Calculated properties

We ran rVV10 on Lu2In2Se5S (space group Cm) and found that its lowest optical phonon at the zone centre (negative if imaginary) is 27.40 cm⁻¹.

When tetragonal indium gallium aluminum antimonide InGa₂AlSb₄ (space group P4̄2m) (+1% biaxial strain in the (001) plane) is calculated with PBEsol, the lowest optical phonon at the zone centre (negative if imaginary) is 42.93 cm⁻¹.

We ran MACE-MPA-0 (machine-learned potential) on tetragonal scandium tantalum phosphide ScTaP (space group P4/nmm) and found that its lowest optical phonon at the zone centre (negative if imaginary) is 113.8 cm⁻¹.

When trigonal Ra-Cd-Bi compound RaCd₂Bi₂ (space group P3̄m1) is calculated with HSE06, the lowest optical phonon at the zone centre (negative if imaginary) is 31.40 cm⁻¹.

When monoclinic scandium vanadium oxide ScVO₄ (space group P2/c) (-1.6% uniaxial strain along [010]) is calculated with PBEsol, the lowest optical phonon at the zone centre (negative if imaginary) is 125.5 cm⁻¹, the mean electronic relative permittivity is 6.769 and the long-wavelength refractive index (mean over directions) is 2.602.

We ran PBEsol on cubic Ba-Rh compound Ba₂Rh (space group Fm3̄m) and found that its lowest optical phonon at the zone centre (negative if imaginary) is 77.53 cm⁻¹.

We ran PBEsol on monoclinic Li₂Tl₂STe₃ (space group C2) (+1% biaxial strain in the (001) plane) and found that its lowest optical phonon at the zone centre (negative if imaginary) is 36.58 cm⁻¹.

When δ-GaSe (space group P63mc) (-2% uniaxial strain along [11-20]) is calculated with rVV10, the lowest optical phonon at the zone centre (negative if imaginary) is 11.83 cm⁻¹.

We ran r2SCAN+D3(BJ)-ATM on rhombohedral Hf₃Ge₃N₈ (space group R3̄m) and found that its lowest optical phonon at the zone centre (negative if imaginary) is 97.40 cm⁻¹, its mean electronic relative permittivity is 7.661, its long-wavelength refractive index (mean over directions) is 2.768 and its birefringence (extraordinary less ordinary index) is -0.013.

When tetragonal titanium indium antimonide Ti₂InSb₃ (space group P4̄m2) is calculated with PET-OMAD-S (machine-learned potential), the lowest optical phonon at the zone centre (negative if imaginary) is 63.22 cm⁻¹.

We ran Stillinger-Weber (force field) on HgZn3Se4 (space group P-43m) (on the lattice of HgZn3S4) and found that its lowest optical phonon at the zone centre (negative if imaginary) is 102.0 cm⁻¹.

We ran HSE06 on rhombohedral molybdenum nitride Mo₂N (space group R3̄m) (at 2 GPa) and found that its lowest optical phonon at the zone centre (negative if imaginary) is 134.7 cm⁻¹.

We ran PBEsol on rhombohedral LiNbO₃ (space group R3c) (-0.5% biaxial strain in the (11-20) plane) and found that its lowest optical phonon at the zone centre (negative if imaginary) is 147.8 cm⁻¹.

When tetragonal yttrium indium gallium nitride YInGa₂N₄ (space group I4̄) (-2.4% biaxial strain in the (001) plane) is calculated with PBEsol, the lowest optical phonon at the zone centre (negative if imaginary) is 139.4 cm⁻¹, the mean electronic relative permittivity is 6.948, the long-wavelength refractive index (mean over directions) is 2.636 and the birefringence (extraordinary less ordinary index) is -0.027.

We ran PBEsol on tetragonal Pb₂SeTe (space group P4/nmm) (+1.6% biaxial strain in the (001) plane) and found that its lowest optical phonon at the zone centre (negative if imaginary) is -43.29 cm⁻¹.

When cubic Pd-Li-In compound PdLiIn₂ (space group Fm3̄m) is calculated with MACE-MPA-0 (machine-learned potential), the lowest optical phonon at the zone centre (negative if imaginary) is 101.9 cm⁻¹.

Experimentally, unstrained ZnSe (F-43m) has an electronic permittivity of 6.2 and a refractive index of 2.43 (below the gap). We ran r2SCAN on ZnSe (space group R3m) (on the lattice of ZnS) and found that its lowest optical phonon at the zone centre (negative if imaginary) is 30.85 cm⁻¹, its mean electronic relative permittivity is 6.289, its long-wavelength refractive index (mean over directions) is 2.508 and its birefringence (extraordinary less ordinary index) is 0.021.

When Mg2C (space group Fm-3m) is calculated with PBEsol, the lowest optical phonon at the zone centre (negative if imaginary) is 374.2 cm⁻¹, the mean electronic relative permittivity is 8.867, the long-wavelength refractive index (mean over directions) is 2.978 and the birefringence (extraordinary less ordinary index) is 0.000.

When unstrained LaAlO3 (R-3c) is measured, the thermal conductivity is 11.5 W/(m K) (295 K, dc heated bar). When rhombohedral LaAlO₃ (+1.6% biaxial strain in the (10-10) plane) is calculated with PBEsol, the lowest optical phonon at the zone centre (negative if imaginary) is 59.79 cm⁻¹, the mean lattice thermal conductivity at 300 K is 8.024 W/(m K) and the mean lattice thermal conductivity at 300 K with a single isotope of each element is 8.030 W/(m K).

We ran MACE-MPA-0 (machine-learned potential) on trigonal barium hafnium zirconium oxide Ba₃HfZr₂O₉ (space group P3̄m1) (+1.12% shear strain between [0001] and [11-20]) and found that its lowest optical phonon at the zone centre (negative if imaginary) is 82.01 cm⁻¹.

We ran MACE-MPA-0 (machine-learned potential) on cubic palladium silicide Pd₂Si (space group Fm3̄m) and found that its lowest optical phonon at the zone centre (negative if imaginary) is 174.3 cm⁻¹.

When orthorhombic calcium bismuth antimonide Ca₂BiSb₂ (space group Immm) (+1.2% biaxial strain in the (100) plane) is calculated with PBEsol, the lowest optical phonon at the zone centre (negative if imaginary) is 48.62 cm⁻¹.

We ran PBEsol on rhombohedral Ba-Ga compound BaGa (space group R3̄m) and found that its lowest optical phonon at the zone centre (negative if imaginary) is 29.78 cm⁻¹.

When Pb4CaTe5 (space group I4/mmm) is calculated with PBEsol, the lowest optical phonon at the zone centre (negative if imaginary) is 20.25 cm⁻¹.